Computed values

When NaLiNb2O6 [R3] is calculated with PBEsol, the lattice constant a is 5.335 Å, the lattice constant c is 13.80 Å, the density is 4.565 g/cm³, the mean distance to the nearest neighbour is 1.957 Å and the mean distance from Nb to its 6 nearest neighbours is 1.997 Å. We ran PBE on W substituting for Ta (site 3 of 3) in Ta5VC6 [P-3m1] (6.67% W) and found that its lattice constant a is 3.135 Å, its lattice constant c is 15.24 Å, its mean distance from the doped site to its 6 nearest neighbours is 2.219 Å and its change in volume per atom is -0.387 %. When N at the O position (N_O) (6-fold site) in Sr2ZrTiO6 [I4/m] (1-in-18 replacement) is calculated with r2SCAN, the lattice constant a is 5.652 Å, the lattice constant c is 8.168 Å, the mean distance from the doped site to its 2 nearest neighbours is 2.074 Å and the change in volume per atom is 0.710 %. When Ni2PAs [C2/m] is calculated with PBEsol, the lattice constant a is 11.48 Å, the lattice constant b is 3.490 Å, the lattice constant c is 6.058 Å, the density is 7.139 g/cm³, the mean distance to the nearest neighbour is 2.290 Å and the β of the conventional cell is 121.1 °. When HfTiGe2Si2 [F222] is calculated with PBE, the lattice constant a is 5.055 Å, the lattice constant b is 8.658 Å, the lattice constant c is 8.871 Å, the density is 7.318 g/cm³, the mean distance to the nearest neighbour is 2.642 Å and the shortest distance between two atoms is 2.630 Å. When rutile HfO2 is calculated with r2SCAN, the lattice constant a is 4.817 Å and the lattice constant c is 3.206 Å. We ran PBE on Ge at the B position (Ge_B) in NaMgBO3 [C2/c] (1-in-6 replacement) and found that its lattice constant a is 5.168 Å, its lattice constant b is 8.973 Å, its lattice constant c is 5.644 Å, its mean distance from the doped site to its 3 nearest neighbours is 1.770 Å and its change in volume per atom is 5.312 %. When CdZn3S3Se [Cm] is calculated with PBEsol, the lattice constant a is 25.79 Å, the lattice constant b is 3.906 Å, the lattice constant c is 6.781 Å and the β of the conventional cell is 95.01 °. We ran PBE on In at the Si position (In_Si) in Ge3SiO8 [P2/m] (1-in-4 replacement) and found that its lattice constant a is 4.477 Å, its lattice constant b is 2.893 Å, its lattice constant c is 8.937 Å, its mean distance from the doped site to its 6 nearest neighbours is 2.104 Å and its change in volume per atom is 3.656 %. When ScNbC2 [R-3m] (-0.5% biaxial strain in the (0001) plane ({111} of the parent cubic lattice)) is calculated with PBE, the lattice constant a is 3.186 Å and the lattice constant c is 15.96 Å. Experiment gives Li2AgSn (F-43m) a = 6.552 Å (diffraction). We ran PBE on Li2AgSn [F-43m] and found that its lattice constant a is 6.590 Å. We ran PBE on a Pt substitutional (Pt_Pd) in fcc Pd (1-in-27 replacement) and found that its lattice constant a is 3.945 Å, its mean distance from the doped site to its 12 nearest neighbours is 2.789 Å and its change in volume per atom is 0.052 %. As measured, CaMnSi (P4/nmm) has a = 4.172, c = 7.121 Å (powder, neutron diffraction at low temperature). We ran PBE on CaMnSi [P4/nmm] and found that its lattice constant a is 3.934 Å and its lattice constant c is 7.760 Å. When a (010) surface slab of CdHgZnTe3 (thickness ≈ 9 Å, indexed as {100} in the underlying tetragonal cell) is calculated with PBE, the lattice constant a is 4.572 Å, the lattice constant b is 19.53 Å, the mean distance to the nearest neighbour is 2.731 Å and the height between the outermost atoms is 7.390 Å. Measurements on TiSi (Pnma) find a density of 4.21 g/cm³ (X-ray). We ran PBEsol on TiSi [Cmmm] and found that its lattice constant a is 3.621 Å, its lattice constant b is 4.113 Å, its lattice constant c is 3.790 Å, its density is 4.470 g/cm³, its mean distance to the nearest neighbour is 2.621 Å and its shortest distance between two atoms is 2.621 Å. As measured, HfCl4 (P2/c) has a = 6.327, b = 7.377, c = 6.2 Å (diffraction, on the paper's own axes) and a density of 3.9 g/cm³. We ran r2SCAN+D3(BJ) on HfCl4 [P2/c] and found that its lattice constant a is 6.287 Å, its lattice constant b is 7.317 Å, its lattice constant c is 6.169 Å, its density is 3.964 g/cm³, its mean distance to the nearest neighbour is 2.368 Å and its β of the conventional cell is 109.0 °. When Li2HCl [R-3m] is calculated with PBEsol, the lattice constant a is 3.328 Å, the lattice constant c is 15.94 Å, the density is 1.641 g/cm³, the mean distance to the nearest neighbour is 2.292 Å and the shortest distance between two atoms is 2.243 Å. Experiment gives AgP2BiSe6 (R-3) a = 6.652, c = 39.615 Å (single crystal, 298 K, single-crystal X-ray diffraction). When AgP2BiSe6 [R-3] is calculated with r2SCAN+D3(BJ), the lattice constant a is 6.662 Å, the lattice constant c is 39.96 Å, the density is 5.531 g/cm³, the mean distance to the nearest neighbour is 2.325 Å and the mean spacing of the layers is 6.659 Å. When V substituting for W (site 2 of 2) in W3MoO12 [Pmm2] (1 in 6) is calculated with PBEsol, the lattice constant a is 5.278 Å, the lattice constant b is 10.54 Å, the lattice constant c is 3.974 Å, the mean distance from the doped site to its 5 nearest neighbours is 1.823 Å and the change in volume per atom is -0.584 %. When N substituting for O (site 2 of 4) in ZrSi3O8 [C2] (1 in 16) is calculated with PBEsol (remark: doubtful), the lattice constant a is 7.568 Å. When Ga at the Ge position (Ga_Ge) in GeSSe [C2] (1-in-12 replacement) is calculated with PBEsol, the lattice constant a is 10.97 Å, the lattice constant b is 5.669 Å, the lattice constant c is 5.507 Å, the mean distance from the doped site to its 4 nearest neighbours is 2.359 Å and the change in volume per atom is -1.496 %. When Cd3Ga2O6 [Cm] is calculated with PBEsol, the lattice constant a is 5.769 Å, the lattice constant b is 3.331 Å and the lattice constant c is 15.27 Å. We ran PBEsol on Ga3NAs2 [P3m1] and found that its lattice constant a is 3.745 Å, its lattice constant c is 9.264 Å, its density is 5.504 g/cm³, its mean distance to the nearest neighbour is 2.202 Å and its shortest distance between two atoms is 1.940 Å. When Li2ZrMoO6 [R3] is calculated with PBEsol, the lattice constant a is 5.237 Å and the lattice constant c is 14.04 Å. We ran PBE+D3(BJ) on I at the Se position (I_Se) (site 2 of 2) in W3VS4Se4 [P-6m2] (I doping level: 8.33%) and found that its lattice constant a is 3.218 Å, its lattice constant c is 24.63 Å, its mean distance from the doped site to its 3 nearest neighbours is 2.748 Å and its change in volume per atom is 0.573 %. Measurements on NiSi (Pmmn) find a = 3.021 Å (synchrotron powder XRD, on the paper's own axes). Measurements on NiSi (B31 (MnP type), Pnma) find a density of 5.86 g/cm³. We ran PBE on NiSi [Pmmn] and found that its lattice constant a is 3.022 Å, its lattice constant b is 3.292 Å, its lattice constant c is 4.718 Å, its density is 6.141 g/cm³, its mean distance to the nearest neighbour is 2.357 Å and its shortest distance between two atoms is 2.357 Å. We ran PBE on Ga at the Zn position (Ga_Zn) (site 5 of 5) in Zn5S4Se [Cm] (1-in-15 replacement) and found that its lattice constant a is 6.773 Å, its lattice constant b is 3.909 Å, its lattice constant c is 16.18 Å, its mean distance from the doped site to its 4 nearest neighbours is 2.524 Å and its change in volume per atom is 1.672 %. When a 2D slab of Ga4Se3S is calculated with r2SCAN, the lattice constant a is 3.723 Å, the lattice constant b is 6.446 Å and the height between the outermost atoms is 4.796 Å. When Nb at the Ta position (Nb_Ta) in CrTaO4 [Cmmm] (1-in-4 replacement) is calculated with PBEsol, the lattice constant a is 6.451 Å, the lattice constant b is 6.553 Å, the lattice constant c is 3.037 Å, the mean distance from the doped site to its 6 nearest neighbours is 1.992 Å and the change in volume per atom is -0.205 %. In the lab, CrF3 (R-3c) shows a = 4.989, c = 13.219 Å (VF3 type) and a density of 3.8 g/cm³ (288 to 298 K). When CrF3 [R-3c] is calculated with PBEsol, the lattice constant a is 4.928 Å, the lattice constant c is 13.19 Å, the density is 3.913 g/cm³, the mean distance to the nearest neighbour is 1.906 Å and the shortest distance between two atoms is 1.906 Å. When CoNiGeSi [Pmn21] is calculated with PBEsol, the lattice constant a is 3.209 Å, the lattice constant b is 5.267 Å and the lattice constant c is 5.783 Å. When CrB-type ZrPt is calculated with PBEsol, the lattice constant a is 3.393 Å, the lattice constant b is 10.31 Å, the lattice constant c is 4.275 Å, the density is 12.72 g/cm³, the mean distance to the nearest neighbour is 2.753 Å and the shortest distance between two atoms is 2.753 Å.